| formula | space group | case | method | calculated smallest direct gap [eV] | experiment |
|---|---|---|---|---|---|
| FeSi-type RuSi | - | -1.5% uniaxial strain along [111] | WC | 0.324 | unstrained RuSi (P213): band gap 0.26 eV (electrical transport) |
| Cl6LuSc | R3, No. 146 | - | r2SCAN meta-GGA | 4.476 | - |
| BiInSe2Te | - | nanosheet | revPBE+D3 | 1.222 | - |
| AlLa2O6Y | P4/mmm, No. 123 | - | DFT-LDA | 1.773 | - |
| O5SnW | I4mm, No. 107 | at 9 GPa | r2SCAN meta-GGA | 2.869 | - |
| Cu2InO4Sc | C2/m, No. 12 | +1% biaxial strain in the (010) plane | PBE0 | 3.396 | - |
| ordered PbZr0.5Ti0.5O3 | R3m, No. 160 | - | HSE06 hybrid DFT | 4.198 | - |
| ordered In0.5Al0.5Sb | P-4m2, No. 115 | - | DFT (PBE) | 0.329 | - |
| Ge11Si | P3m1, No. 156 | - | HSE06+D3(BJ) | 0.880 | - |
| ordered Zr0.5Ti0.5O2 | Pnc2, No. 30 | - | HSE06 hybrid DFT | 4.815 | Zr0.5Ti0.5O2 (alloy, Pbcn): band gap 3.65 eV (diffuse reflectance at room temperature) |
| WMoO6 | P4mm | at 1.5 GPa | PBE0@PBE | 2.423 | - |
| ordered InP0.75As0.25 | Cm, No. 8 | - | HSE06@PBE | 1.023 | - |
| S2Sn | Fd-3m, No. 227 | +1.6% uniaxial strain along [111], other dimensions held | DFT (PBEsol) | 1.144 | unstrained S2Sn (CdI2 type, P-3m1): smallest direct gap 2.88 eV (single crystal, forbidden direct transitions, optical absorption) |
| BInN2 | P-4m2, No. 115 | +1.5% uniaxial strain along [110], other dimensions held | revPBE | 0.644 | - |
| GeTiO3 | Amm2 | - | GW (G0W0 from PBE) | 4.186 | - |
| GaInO4Zn | R3m, No. 160 | +2.4% biaxial strain in the (0001) plane | DFT-LDA | 1.192 | unstrained GaInO4Zn (R-3m): band gap 3.27 eV (powder, optical gap) |
| HfO3Sr | P4/mbm, No. 127 | -4.5% biaxial strain in the (110) plane | PBE0@PBE | 6.111 | HfO3Sr (Pnma): band gap 6.1 eV (film, spectroscopic ellipsometry) |
| ordered Si0.5Ge0.5 | Pmma, No. 51 | - | PW91 | 0.609 | - |
| zincblende InP | - | - | HSE06@PBE | 1.076 | band gap 1.42 eV |
| LaScO3 | R-3c | on the lattice of LaLuO3 | HSE06 hybrid DFT | 5.468 | unstrained LaScO3 (Pnma): band gap 6.0 eV (onset of optical conductivity) |
| tetragonal BaTiO3 | P4mm | at 8 GPa | HSE06 hybrid DFT | 3.378 | BaTiO3 (tetragonal, P4mm) at ambient pressure: smallest direct gap 3.05 eV (single crystal, 298 K, from k^2 extrapolation, optical absorption edge) |
| SbScSeTe2 | - | nanosheet, +1.2% biaxial strain in its plane | HSE06 hybrid DFT | 1.393 | - |
| ordered ScIn0.5Ga0.5O3 | P-3m1, No. 164 | -1.5% uniaxial strain along [0001] | r²SCANh | 3.325 | - |
| Cd4Se2STe | Pmm2 | -3% uniaxial strain along [100] | HSE06@PBE | 0.929 | - |
| CdZn3S4 | Pm | -2.4% biaxial strain in the (100) plane, other dimensions held | PBE0 | 3.557 | Cd0.25Zn0.75S (alloy, P63mc): band gap 3.2 eV (film, optical absorption) |
| AlLi3N2 | I41/amd, No. 141 | - | DFT (PBE) | 0.471 | AlLi3N2 (Ia-3): band gap 4.4 eV (direct) |
| WMo3SeTe7 | P3m1 | +1.5% biaxial strain in the (0001) plane, other dimensions held | rVV10 | 0.615 | - |
| S3SeSnTi | P3m1, No. 156 | - | HSE06 hybrid DFT | 0.961 | - |
| HgMg5Se2Te4 | P3m1, No. 156 | - | DFT (PBEsol) | 0.571 | - |
| ordered Rb0.5K0.5CaF3 | Fm-3m, No. 225 | +3% uniaxial strain along [001] | HSE06@PBE | 8.438 | - |
| Al2NP | P3m1 | -0.75% biaxial strain in the (0001) plane | HSE06+D3(BJ) | 0.162 | - |
| ordered CsSn0.5Ge0.5I3 | P4/m, No. 83 | - | HSE06@PBE | 0.663 | CsSn0.5Ge0.5I3 (alloy, R3m): band gap 1.5 eV (film, optical absorption) |